First-principles data

We ran PET-OMat-S (machine-learned potential) on Cs4PdNiSb4 (C2/m) and found that its bulk modulus B0 is 14 GPa. When MnFeB2 (P21/m) is calculated with MACE-MPA-0 (machine-learned potential), the bulk modulus B0 is 226 GPa. We ran GGA-PBEsol on AgSn2 (Fm-3m) and found that its bulk modulus B0 is 66 GPa. When wurtzite InSb is calculated with LDA, the bulk modulus B0 is 46 GPa. In experiments on InSb (zincblende, F-43m), the bulk modulus is 47.4 GPa. We ran LDA on ScBiAl2O6 (P4/mmm) and found that its bulk modulus B0 is 223 GPa. We ran EDIP (force field) on Si-XII (remark: doubtful: it relaxed to a cell whose proportions differ from the given one's by over 8%) and found that its bulk modulus B0 is 101 GPa. Measurements on Si (R-3) find a bulk modulus of 108 GPa (Si-XII (r8), pressure derivative fixed at 5, compression). When WZrS2Te2 (P-6m2) is calculated with optB88-vdW, the bulk modulus B0 is 42 GPa. We ran SevenNet-0 (machine-learned potential) on PbSiF6 (R-3) and found that its bulk modulus B0 is 14 GPa. We ran MACE-MPA-0 (machine-learned potential) on CuZnO2 (P3m1) and found that its bulk modulus B0 is 127 GPa. When zinc-blende CdSe (F-43m) is calculated with GGA-PBEsol, the bulk modulus B0 is 52 GPa. In experiments on CdSe (wurtzite, P63mc), the bulk modulus is 53 GPa. We ran PBE+U+D4 on Rb2AuCuO2 (C2/m) and found that its bulk modulus B0 is 21 GPa. We ran GGA-PBEsol on Li2HgSn (F-43m) and found that its bulk modulus B0 is 44 GPa.